First-principles data

PBEsol predicts that orthorhombic Ni2CoMn in Pmmm (-0.75% biaxial strain in the (001) plane) has an atomic volume of 10.5 Å^3/atom.
PET-MAD-S 1.6 (machine-learned potential) gives tetragonal CuRh2Hf in P4/mmm an atomic volume of 14.5 Å^3/atom.
Measurements on C15H7Cl2N4O2 (P21/c) at ambient pressure find a volume of 11.85 Å³/atom (293 K, diffraction). HSE06+D3(BJ) gives monoclinic C15H7Cl2N4O2 in P21/c (at 0.5 GPa) (remark: doubtful: the cell isn't fully relaxed) an atomic volume of 11.1 Å^3/atom.
HSE06 gives hexagonal AlMn4C2As in P-6m2 (spins ferromagnetic) (remark: doubtful) an atomic volume of 12.3 Å^3/atom.
HSE12+SOC predicts that tetragonal Mg3AuCa in I4mm has an atomic volume of 25.0 Å^3/atom.
Experimentally, unstrained Zr6Ag7F31 (R-3) has a volume of 12.61 Å³/atom (diffraction). HSE06 gives rhombohedral Zr6Ag7F31 in R-3 (-1% uniaxial strain along [11-20]) an atomic volume of 12.8 Å^3/atom.
r2SCAN predicts that monoclinic Ni3Co3Ge2Si2 in Cm has an atomic volume of 12.1 Å^3/atom.
PBEsol predicts that Ge5C3 in P-4m2 has an atomic volume of 14.8 Å^3/atom.
r2SCAN+D3(BJ) predicts that PtV2Se6 in C2/m (no spin) has an atomic volume of 20.1 Å^3/atom.
r2SCAN predicts that monoclinic SrCF in C2/m (-3% biaxial strain in the (001) plane) has an atomic volume of 17.1 Å^3/atom.
PBEsol gives AuBiTe in C2/c (remark: doubtful: it relaxed to a cell whose proportions differ from the given one's by over 8%) an atomic volume of 27.2 Å^3/atom.
PBEsol gives tetragonal Ni8Zr in I4/mmm (spins ferromagnetic) an atomic volume of 11.4 Å^3/atom.